r²SCAN gives a chemically disordered alloy of CuAlxSc1−xO2 (x = 0.9) in P6_3/mmc a volume of 10.2 Å³ per atom.

r²SCAN predicts that a chemically disordered alloy of Nb1.5Ti1.5Se4 in P6_3/m has a volume of 21.9 Å³ per atom.

r²SCAN gives scheelite-type SrMoO4 in I41/a a volume of 14.6 Å³ per atom. When it is measured, the volume is 14.71 Å³/atom (diffraction).

r²SCAN+U predicts that Y2NiMnO6 in P2_1/c has a volume of 10.8 Å³ per atom.

r²SCAN+U gives a random alloy of Ni2.667Zn0.333V2O8 in Cmce a volume of 10.7 Å³ per atom.

r²SCAN+U predicts that AgCoF5 in C2/c has a volume of 13.7 Å³ per atom. Experiment gives it a volume of 13.41 Å³/atom (293 K, diffraction).

r²SCAN+U gives LiMnFeF6 in P321 a volume of 11.5 Å³ per atom.

r²SCAN predicts that a chemically disordered alloy of Hf(Si1−xGex)2 (x = 0.25) in Cmcm has a volume of 16.6 Å³ per atom.